compound & symmetry & system & theory & remark & result & observed \\
\hline
Ag2AlGaSe2Te2 & C2 & - & r2SCAN+D3(BJ)-ATM & - & enthalpy of formation -0.48 eV per atom & - \\
Pb$_{4}$SnS$_{3}$Se$_{2}$ & Imm2, no. 44 & (100) biaxial strain, ε = -2% & SevenNet-l3i5 (machine-learned potential) & - & ΔE vs. the undeformed cell 5.912 meV atom⁻¹; average in-plane stress (σ$_{xx}$ + σ$_{yy}$)/2 (tensile > 0) -1.748 GPa & - \\
TaMo$_{2}$W$_{3}$ & P4/mmm, no. 123 & - & DFT-PBEsol & - & compression modulus 289 GPa & - \\
K$_{2}$LaTlI$_{6}$ & R3, no. 146 & - & r2SCAN+D3(BJ)-ATM & - & mean high-frequency relative permittivity 3.412; isotropically averaged refractive index n(λ → ∞) 1.847; double refraction (n$_{e}$ − n$_{o}$) 0.005 & - \\
ZrTiSe$_{3}$Te & P3m1, no. 156 & - & HISS & - & computed energy band gap 0.00 eV & - \\
InGa$_{5}$Sb$_{6}$ & R3, no. 146 & - & MN12-SX & - & computed energy band gap 0.37 eV & - \\
A15 trimolybdenum silicide & Pm-3n, no. 223 & in the Ti$_{3}$Si lattice & DFT (LDA) & without LO-TO splitting & highest Γ-point phonon frequency 326 cm^-1 & - \\
SnC$_{2}$N$_{2}$Te$_{2}$ & P-1, no. 2 & - & rVV10 & - & lowest zone-center optical phonon frequency (negative if imaginary) 27.84 cm^-1 & - \\
rhombohedral germanium(II) telluride & - & at 1.5 gigapascals & mBEEF & - & average volume per atom 25.6 Å³ per atom & GeTe (Fm-3m) at ambient pressure: volume = 27.27 Å³/atom (diffraction) \\
ScMgAu2 & P4/mmm & - & DFT-HSE06 & - & density of states N(E) averaged over approximately E$_{F}$ ± 0.2 eV 0.396 states/eV per atom; G$_{VRH}$ 37.26 GPa; VRH Young's modulus 98.10 GPa; elastic tensor component C$_{11}$ 120.2 GPa; elastic tensor component C$_{12}$ 73.25 GPa; elastic tensor component C$_{13}$ 73.19 GPa & - \\
Ba$_{4}$Pd$_{4}$Te$_{3}$Se & Imm2, no. 44 & (010) biaxial strain, ε = +2% & PET-OMat-S (machine-learned potential) & - & average volume per atom 29.8 Å³ per atom & - \\
Li$_{2}$TlAsI$_{6}$ & R-3, no. 148 & +2% uniaxial strain parallel to [0001] & DD-r2SCANH & - & computed energy band gap 3.08 eV & - \\
Nb$_{3}$Ru$_{4}$Ag & I4/mmm, no. 139 & - & DFT-HSE06 & - & enthalpy of formation -0.31 eV per atom & - \\
TiZr$_{2}$Zn$_{3}$ & P4/mmm, no. 123 & - & DFT-r2SCAN & - & density of states N(E) averaged over approximately E$_{F}$ ± 0.4 eV 0.539 states/eV per atom & - \\
ZrTiIr & Imma & - & PBEsol+DMFT & - & largest paramagnetic-state d-shell local moment at long times 0.107 Bohr magnetons; instantaneous d-shell moment (maximum over sites) 1.600 Bohr magnetons; quasiparticle mass renormalisation 1.081 & - \\
La2Ni2Al & Immm & - & HISS & - & average volume per atom 21.0 Å³ per atom & - \\
Cu$_{2}$SO & Fmmm, no. 69 & - & r2SCAN+D4 & - & enthalpy of formation -0.38 eV per atom & - \\
Ba$_{2}$InPO$_{6}$ & Fm-3m, no. 225 & - & LAK & doubtful & m$_{h}$* (harmonic average over directions) 1.363 m0 & - \\
Ga$_{2}$AlBP$_{4}$ & R3m, no. 160 & (11-20) biaxial strain, ε = -1.5% & DFT-HSE06 & - & computed energy band gap 1.57 eV & - \\
TiTaP & Pmmn, no. 59 & - & vdW-DF-cx & doubtful: it includes the strain energy of another functional's geometry & enthalpy of formation -0.83 eV per atom & - \\
Fe$_{6}$PbSi & P4/mmm, no. 123 & - & DFT-r2SCAN & doubtful: it relaxed to a cell whose proportions differ from the given one's by over 8% & polycrystalline shear wave velocity 1.980 km s⁻¹; Debye temperature from elastic constants 282.5 K & - \\
Be3Cd2Zn2S7 & R3m & - & DFT-r2SCAN & without LO-TO splitting & highest Γ-point phonon frequency 639 cm^-1 & - \\
CsKPbF$_{6}$ & P3m1, no. 156 & - & TPSS & - & average electron effective mass 1.03 m0 & - \\
Cu$_{2}$ZrP$_{2}$ & P-3m1, no. 164 & +1.5% uniaxial strain parallel to [0001] & DFT-PBEsol & - & computed energy band gap 0.00 eV & - \\